[HSE06] anatase TiO2 [I41/amd]: volume per atom = 11.3 Å3/atom [experiment: volume 11.17 Å³/atom (diffraction)]
[r²SCAN+rVV10] orthorhombic OsF2I2 [Cmmm]: magnetic moment per atom = 0.00 μB/atom
[RS-DDH] rhombohedral Sr2NI [R-3m]: theoretical minimum direct band gap = 3.336 eV
[HSE06] cubic LaOH [F-43m] (remark: doubtful): hole conductivity effective mass (directional harmonic mean) = 1.292 m_0
[OFR2] orthorhombic ordered In0.875Al0.125As [Pmm2], on the lattice of In7AlSb8 (remark: doubtful: a control may not isolate what it is meant to, or may not be quite as described): mean density of states in a window of roughly ±0.4 eV centred on EF = 0.415 states/eV per atom
[r2SCAN] hexagonal SnMn3 [P6_3/mmc], at 2 GPa: mean density of states in a window of roughly ±0.2 eV centred on EF = 0.763 states/eV per atom, spin polarisation near the Fermi level = -50.18 %, largest single-site spin moment (m_max) = 3.761 Bohr magnetons [experiment: SnMn3 (P63/mmc) at ambient pressure: ordered moment 3 μB (for Mn, by neutron diffraction)]
[r2SCAN] tetragonal InZn3Ca [I4mm], +1% biaxial strain in the (100) plane: lattice constant a = 4.285 Å, lattice parameter c = 11.37 Å, density = 5.587 g/cm³, average nearest-neighbor distance = 2.694 Å, minimum first-shell coordination distance d_min of Zn = 2.524 Å, distance from Zn to its farthest first-shell neighbor = 3.061 Å
[HSE06+BSE] orthorhombic KH2PO4 [Fdd2]: binding energy of the first direct exciton = 1.478 eV, n(589 nm) with excitonic effects = 1.555 [experiment: KH2PO4 (tetragonal, I-42d): refractive index 1.507 (at 633 nm)]